At the PBEsol level, monoclinic AlIn3N3As in #6 shows an atomic volume of 17.2 Å3/atom.
At the LDA level, orthorhombic AlGaBP3 in #44 shows an atomic volume of 16.8 Å3/atom.
According to PET-MAD-S 1.6 (machine-learned potential), monoclinic ordered CaHf0.5Zr0.5Sb0.5P1.5 in #6 (biaxially strained by -0.5% in the (001) plane) has an atomic volume of 22.6 Å3/atom.
At the LAK level, cubic strontium yttrium iron oxide Sr2YFeO6 in #225 (remark: not the ground state) shows an atomic volume of 13.3 Å3/atom.
According to SCAN, tetragonal intermetallic CuAl4 in #139 has an atomic volume of 14.8 Å3/atom.
According to MACE-MPA-0 (machine-learned potential), orthorhombic barium magnesium platinum oxide BaMgPt2O6 in #38 has an atomic volume of 12.8 Å3/atom.
At the LDA level, tetragonal gold indium bismuth antimonide Au2In2BiSb in #115 (biaxially strained by +3% in the (001) plane) shows an atomic volume of 25.2 Å3/atom.
At the r2SCAN level, rhombohedral ordered Ge0.5Si0.5C in #160 (ε_[0001] = -1%, uniaxial) shows an atomic volume of 11.5 Å3/atom.
According to SevenNet-0 (machine-learned potential), orthorhombic AuAgY2Ca2Se2Te4 in #38 has an atomic volume of 27.9 Å3/atom.
According to PET-OMAD-S+D3(BJ) (machine-learned potential), rhombohedral tellurium disulfide in #166 (remark: doubtful: it relaxed to a cell whose proportions differ from the given one's by over 8%) has an atomic volume of 22.5 Å3/atom.
According to LDA+U, monoclinic nickel pyroarsenate in #12 (pressure: 15 GPa) has an atomic volume of 10.1 Å3/atom. In the lab, Ni2As2O7 (P1) at ambient pressure shows a volume of 11.44 Å³/atom (295 K, diffraction).
According to BLYP, rhombohedral indium(I) sulfide in #166 (remark: doubtful: it relaxed to a cell whose proportions differ from the given one's by over 8%) has an atomic volume of 35.3 Å3/atom.